DFT results

With DFT-PBE, we obtain for wurtzite InSb (P63mc) (-1.6% biaxial strain in the (0001) plane) a strain normal to the (0001) plane of 0.808 %.
With PET-OMAD-S (machine-learned potential), we obtain for Ge5C7 (Pmm2) a bulk modulus of 182 GPa.
Calculations on HfNb3N4 (Pm-3m) with DFT-PBE yield a density of states within about 0.2 eV of the Fermi level of 0.458 states/eV per atom.
With MACE-MPA-0 (machine-learned potential), we obtain for SiZr2TiO8 (Pmm2) a lowest optical phonon at the zone centre (negative if imaginary) of -117.5 cm⁻¹.
Calculations on orthorhombic MoPt2 (#71) with EAM (force field) yield a volume of 15.4 Å³ per atom. When MoPt2 (Immm) is measured, the volume is 14.77 Å³/atom (diffraction).
Calculations on NbW2MoSe8 (Pmm2) with rev-vdW-DF2 (remark: doubtful: the average over energy may be far from the value at the Fermi level itself, and can even change the other way) yield a density of states within about 0.4 eV of the Fermi level of 0.269 states/eV per atom.
With MACE-MPA-0 (machine-learned potential), we obtain for monoclinic YLaSi2O7 (#5) a lowest optical phonon at the zone centre (negative if imaginary) of 69.74 cm⁻¹.
With DFT-PBE, we obtain for cubic K2NaAsCl6 (#225) a volume of 28.2 Å³ per atom.
With DFT-PBEsol, we obtain for TiRhPdSn (F-43m) (at 15 GPa) a lattice constant a of 6.184 Å, a density of 10.56 g/cm³ and a mean distance to the nearest neighbour of 2.678 Å.
With DFT (LDA), we obtain for orthorhombic InGaAsSb (#25) (+1.5% isotropic strain within the (010) plane) a volume of 28.3 Å³ per atom.
With DFT-PBEsol, we obtain for cubic K2TeBrF6 (#225) (external pressure of 4 GPa) a density of states within about 0.2 eV of the Fermi level of 0.319 states/eV per atom.
Calculations on orthorhombic ZrTi2Si2Ge (#65) (external pressure of 10 GPa) with DFT-PBE yield a density of states within about 0.2 eV of the Fermi level of 0.518 states/eV per atom.
Calculations on 2H-MoS2 (P63/mmc) (at 0.5 GPa) with rev-vdW-DF2 yield a lattice constant a of 3.162 Å, a density of 5.018 g/cm³, a mean distance to the nearest neighbour of 2.408 Å and a mean distance from the Mo site to its 6 nearest neighbours of 2.408 Å. Measurements on MoS2 (hexagonal MoS2 type, P63/mmc) at ambient pressure find a = 3.16, c = 12.295 Å. Measurements on MoS2 (hexagonal, molybdenite, P63/mmc) at ambient pressure find a density of 5.06 g/cm³ (288 K).
With PBE0@PBE, we obtain for a two-dimensional structure of ordered GaSe0.5S0.5 a calculated smallest direct gap of 3.636 eV.
Calculations on tetragonal Sr2ZrSnO6 (#87) (uniaxial strain ε = -0.8% along [001]) with DFT-PBEsol yield a mean transverse strain of 0.233 %.
Calculations on monoclinic Ba4Cu2O3S3 (#8) with r2SCAN+D4 (remark: doubtful: the gap is so narrow that the bands may be inverted) yield a hole mass (harmonic mean over directions) of 0.230 m_e.
Calculations on hexagonal LuLaRu6Si4 (#191) (external pressure of 1.5 GPa) with DFT-r2SCAN yield a change in volume of -0.767 %.
Calculations on tetragonal La2AlNiO6 (#123) ((001)-plane biaxial strain: +1%, cell clamped out of plane) with DFT-PBEsol yield a mean distance to the nearest neighbour of 2.048 Å, a shortest distance from O to its first shell of neighbours of 1.869 Å and a longest distance from O to its first shell of neighbours of 1.917 Å.
With DFT-PBE, we obtain for Tl2Ba2CuO6 (I4/mmm) an energy of formation of -1.39 eV per atom.
With DFT-PBEsol, we obtain for cubic MnTe (#225) (spins antiparallel between neighbouring (001) planes) a volume of 22.2 Å³ per atom. When MnTe (P63/mmc) is measured, the volume is 25.08 Å³/atom (diffraction).
Calculations on β-InSe with PBE+D3(BJ) yield a volume of 29.2 Å³ per atom.
Calculations on orthorhombic NaNbO3 (#38) with DFT-PBEsol yield a longest distance from Nb to its first shell of neighbours of 2.114 Å.
With PBE+U, we obtain for tetragonal CaGd2NdSi8 (#115) a volume of 20.3 Å³ per atom.
With DFT-PBE, we obtain for Hf2Si3C5 (R3m) (+1% biaxial strain in the (0001) plane) a hole mass (harmonic mean over directions) of 0.491 m_e, an energy relative to the unstrained cell of 2.629 meV/atom and a mean in-plane stress, positive in tension of 3.319 GPa.
Calculations on NaAgTe (P4/nmm) with DFT (LDA) yield a calculated smallest direct gap of 0.383 eV.
With GFN1-xTB (tight binding), we obtain for trigonal AsGa3N4 (#156) a volume of 13.4 Å³ per atom.
Calculations on monoclinic PdP2 (#15) (+0.5% isotropic strain within the (001) plane) with DFT-PBE yield a mean electron mass of 0.23 electron masses.
Calculations on rhombohedral MgScAlO4 (#160) (+1.5% isotropic strain within the (0001) plane) with DFT-PBE yield a lattice constant a of 3.318 Å, a lattice constant c of 24.75 Å, a density of 3.383 g/cm³, a mean distance to the nearest neighbour of 1.947 Å, a shortest distance from Al to its first shell of neighbours of 1.849 Å and a longest distance from Al to its first shell of neighbours of 1.916 Å.
With DFT-PBEsol, we obtain for orthorhombic FeNiB (#69) a longest distance from Ni to its first shell of neighbours of 2.111 Å.
Calculations on monoclinic MgSiO3 (#12) (+1.5% isotropic strain within the (100) plane) with DFT (LDA) (remark: without LO-TO splitting) yield a top optical phonon of 1022 cm⁻¹. In the lab, unstrained MgSiO3 (R-3) shows a highest zone-centre phonon of 802 cm⁻¹ (powder, 293 K, Raman spectroscopy).
With DFT-PBEsol, we obtain for trigonal ordered In0.25Al0.75N (#156) (-0.5% isotropic strain within the (0001) plane) (remark: without LO-TO splitting) a top optical phonon of 812 cm⁻¹.
With DFT-PBE, we obtain for orthorhombic PdPtSi2 (#31) a density of states within about 0.2 eV of the Fermi level of 0.273 states/eV per atom.